DFT results

Within SevenNet-l3i5 (machine-learned potential), rhombohedral silver copper fluoride AgCuF$_{6}$ (space group #148) is found to have a cell volume per atom of 15.2 Å^3/atom. rocksalt yttrium mononitride (space group #225) (-1.5% biaxial strain in the (111) plane) was studied in HSE06 hybrid DFT, where its calculated direct gap E$_{g}$,dir equals 1.424 eV, its energy difference ΔE with respect to the unstrained lattice equals 8.359 meV atom⁻¹ and its average in-plane stress (tensile positive) equals -6.280 GPa. Experiment gives unstrained YN (Fm-3m) a smallest direct gap of 1.45 eV (powder, optical absorption edge). Within PET-OMat-S (machine-learned potential), tetragonal scandium titanium indium nitride ScTi$_{2}$InN (space group #123) is found to have a formation energy of -0.96 eV/atom. Within mBEEF, Pb2FeMoO6 (space group I4/m) (remark: doubtful: it includes the strain energy of another functional's geometry) is found to have a formation energy of -1.61 eV/atom. Within DFT (PBEsol), Co2Pd7 (space group P-31m) is found to have a density of states within about 0.2 eV of the Fermi energy of 1.177 states/eV per atom, a spin polarization near E$_{F}$ of -61.66 %, a maximum local spin moment of 2.074 Bohr magnetons, a magnetocrystalline anisotropy per atom (positive favours an easy axis over an easy plane) of 0.116 meV atom⁻¹, an E$_{MCA}$/V (easy axis positive) of 1.345 MJ/m³ and a M$_{orb}$ for the most magnetic atomic species of 0.106 Bohr magnetons. cubic lead aluminum niobium oxide Pb$_{2}$AlNbO$_{6}$ (space group #225) (+2.4% uniaxial strain along [110], other dimensions held) was studied in optB88-vdW (remark: doubtful), where its conduction-band effective mass equals 0.59 m0. tetragonal Ag$_{2}$CdGeS$_{4}$ (space group #121) was studied in HSE06 hybrid DFT, where its cell volume per atom equals 23.2 Å^3/atom. trigonal Rb$_{2}$Zn$_{2}$PAs (space group #156) was studied in HSE06 hybrid DFT, where its calculated direct gap E$_{g}$,dir equals 0.615 eV. rhombohedral intermetallic Sc$_{4}$RhPt$_{2}$Pd (space group #166) was studied in MACE-MPA-0 (machine-learned potential), where its modulus of rigidity (Hill average) equals 39.76 GPa, its Young's modulus (Voigt–Reuss–Hill average) equals 107.9 GPa, its elastic tensor component C$_{11}$ equals 185.9 GPa, its elastic tensor component C$_{12}$ equals 100.9 GPa, its elastic tensor component C$_{13}$ equals 91.20 GPa and its elastic tensor component C$_{33}$ equals 197.9 GPa. Within EAM (force field), tetragonal intermetallic PtPd$_{3}$Ni$_{4}$ (space group #139) is found to have a bulk elastic modulus of 170 GPa. Within HSEsol, trigonal Ga$_{2}$Sc$_{4}$N$_{3}$P$_{3}$ (space group #156) is found to have a conduction-band effective mass of 0.33 m0. Within TASK, rhombohedral B$_{5}$AlN$_{4}$P$_{2}$ (space group #146) (-1% biaxial strain in the (0001) plane) is found to have a hole conductivity effective mass (directional harmonic mean) of 0.636 m0.